Simulation summary

Within HSE06 hybrid DFT, MgZnGa4Se6Te2 [No. 5] is found to have a calculated band gap of 1.9 eV. Within HSE12s, the (010) surface of InGaNAs [No. 8] (t_film = 5.5 Å) is found to have a calculated band gap of 1.0 eV. The (10-11) surface of beta-polonium (t_film = 13.1 Å) was studied in PBEsol+SOC, where its calculated band gap equals 0.0 eV. Experiment gives bulk Po (β, simple rhombohedral, R-3m) a band gap of 0 eV (metallic, no gap). FeCoNi8 [No. 83] was studied in PBEsol+SOC, where its calculated band gap equals 0.0 eV. The (100) surface of SrCoRuGe2 [No. 119] (t_film = 8.2 Å) was studied in HSE06 hybrid DFT, where its calculated band gap equals 0.4 eV. The (010) surface of Cs2S [Pnma] (13.2 Å film) was studied in r2SCAN meta-GGA, where its calculated band gap equals 2.1 eV. Within HISS, CaSn2Te3 [No. 164] is found to have a calculated band gap of 1.1 eV. The (100) surface of MnNi2Zn [No. 139] (t_film = 7.5 Å) was studied in HSE12s, where its calculated band gap equals 0.0 eV. Within HSE03, the (010) surface of Fr2Na3I5 [C2/m] (9.9 Å film) is found to have a calculated band gap of 3.7 eV. The (10-10) surface of Zr2TiAl3 [No. 194] (t_film = 9.3 Å) was studied in r2SCAN+SOC, where its calculated band gap equals 0.0 eV. Within sX-LDA, SrSi2-type barium silicide (remark: doubtful: the gap is so narrow that the bands may be crossed or inverted) is found to have a calculated band gap of 0.1 eV. In experiments on BaSi2 (Pnma), the band gap is 1.24 eV (diffuse reflectance). Within DFT (PBEsol), the (100) surface of Rh2ZnIn2 [No. 127] (t_film = 6.5 Å) is found to have a calculated band gap of 0.0 eV. The (001) surface of Co2Ag2Cu [No. 12] (t_film = 11.0 Å) was studied in r2SCAN meta-GGA, where its calculated band gap equals 0.0 eV. Within HSE06 hybrid DFT, the (11-20) surface of VHfNbC3 [No. 156] (t_film = 4.7 Å) is found to have a calculated band gap of 0.0 eV. Within HSEsol, the (001) surface of Pd8InSn2 [Immm] (18.2 Å film) is found to have a calculated band gap of 0.0 eV. B5As3Sb2 [C2] was studied in HSE06 hybrid DFT, where its calculated band gap equals 1.6 eV.